Computed values

- Co3NiSi8 (R-3m), +3% biaxial strain in the (0001) plane, other dimensions held: PBE density of states within about 0.4 eV of the Fermi level 0.321 states/eV per atom, energy relative to the unstrained cell 26.62 meV/atom, mean in-plane stress, positive in tension 10.56 GPa
- Ni4Pt (R-3m): PET-OMat-S (machine-learned potential) shear modulus (Hill average) 94.22 GPa, Young's modulus (Hill average) 246.0 GPa, elastic constant C11 365.4 GPa, elastic constant C12 155.1 GPa, elastic constant C13 123.3 GPa, elastic constant C33 362.4 GPa
- Sn3Ge3N8 (R3): PBE (remark: doubtful) hole mass (harmonic mean over directions) 1.730 m_e
- CdBaF2Cl2 (R-3m): HSE06@PBE calculated smallest direct gap 5.409 eV
- RuTiBa2O6 (Fm-3m): r²SCAN density of states at the Fermi level 0.217 states/eV per atom, spin polarisation near the Fermi level -100 %, largest spin moment on one atom 1.127 μB
- stannic oxide (P63mc): r2SCAN+D3(BJ) volume 13 Å³/atom [experimental value: SnO2 (P42/mnm): volume = 11.91 Å³/atom (diffraction)]
- S (P3121): PBE+D3(BJ) volume 24 Å³/atom [experimental value: S (Fddd): volume = 25.32 Å³/atom (diffraction)]
- Fe7Co4Ni3 (P4/mmm): PET-OMat-S (machine-learned potential) volume 11 Å³/atom
- FePd2AgO4 (C2/m): CHGNet 0.3.0 (machine-learned potential) (remark: without LO-TO splitting) highest zone-center phonon 549 cm-1
- Sn2ZnCuO6 (R3): PBE+D3 magnetic moment 0.1 μB/atom
- Fe3RuC4 (R3), shear strain of +1.12% between the [11-20] and [1-100] directions: PBEsol calculated smallest direct gap 0.473 eV
- Ti3HfO8 (Imm2): r²SCAN (remark: doubtful: it includes the strain energy of another functional's geometry) energy relative to the Cmmm order -0.272 meV/atom
- TlGaSeTe (C2), +3.38% shear strain between [100] and [010]: PBEsol (remark: doubtful: the gap is so narrow that the bands may be crossed or inverted) calculated smallest direct gap 0.467 eV
- AgLiF2 (R-3m), uniaxial strain ε = -3% along [1-100]: RPBE volume 13 Å³/atom
- TaVMo (P3m1): optB88-vdW lowest optical phonon at the zone centre (negative if imaginary) 155.7 cm⁻¹
- rock-salt scandium mononitride (Fm-3m): PW91 volume 11 Å³/atom [experimental value: volume = 10.94 Å³/atom (diffraction)]